Computed values

Crystal & Space group & System & Functional & Atomic volume [Å³/atom] & measured \\
\hline
PbGe2Si2 & Imm2 & - & LDA & 23.4 & - \\
Sr2Ca2Ru4SiGe3 & I4mm & - & PBEsol & 21.3 & - \\
trigonal ordered Cs$_{0.5}$Rb$_{1.5}$KAs & #156 & - & PBEsol & 40.4 & - \\
trigonal Co$_{2}$Al$_{2}$Si & #164 & +1% uniaxial strain along [0001] & LDA & 12.4 & - \\
tetragonal Ta$_{2}$AuZn & #123 & - & OFR2 & 16.2 & - \\
tetragonal Sc$_{3}$Cu$_{2}$Zn & #123 & - & PBEsol & 17.0 & - \\
monoclinic Cs$_{4}$AuCuAs$_{2}$ & #12 & - & r²SCAN & 35.8 & - \\
CuAu-ordered CuInS2 & P-4m2 & -1.5% biaxial strain in the (110) plane & LDA & 20.1 & unstrained CuInS2 (I-42d): volume = 21.20 Å³/atom (diffraction) \\
trigonal MgCd$_{4}$ZnSe$_{6}$ & #156 & - & PBEsol & 26.8 & - \\
tetragonal GdRh$_{2}$In & #139 & - & PBEsol & 17.8 & - \\
trigonal ordered KSe$_{0.75}$S$_{0.25}$ & #156 & - & PBEsol & 32.0 & - \\
orthorhombic RbTe & #55 & - & PBEsol & 37.9 & - \\
tetragonal AgHg$_{2}$GaO$_{4}$ & #121 & - & HISS & 15.3 & - \\
trigonal BaCa$_{2}$Bi$_{2}$ & #164 & - & r²SCAN & 40.8 & - \\
orthorhombic TaNb$_{2}$P$_{5}$ & #36 & - & PBEsol & 17.1 & - \\
monoclinic ordered SnSe$_{1.75}$S$_{0.25}$ & #8 & - & rVV10 & 26.6 & - \\
TaVCrRu & P4mm & - & PBEsol & 13.7 & - \\
tetragonal POCl & #129 & - & rev-vdW-DF2 & 14.5 & - \\
rhombohedral SrAg$_{2}$Al & #160 & - & MACE-MPA-0 (machine-learned potential) & 26.2 & - \\
cubic SbRh$_{3}$ & #221 & +1.2% biaxial strain in the (001) plane & PBEsol & 15.1 & - \\
Zr4N & Pm-3m & - & PBEsol & 18.3 & - \\
tetragonal BeMgZn$_{2}$Te$_{4}$ & #111 & - & HSE06 & 28.3 & - \\
monoclinic ordered TiSi$_{0.75}$Ge$_{0.25}$ & #8 & - & PBEsol & 14.8 & - \\
orthorhombic BeCdSSe & #26 & - & PET-MAD-S 1.6 (machine-learned potential) & 20.7 & - \\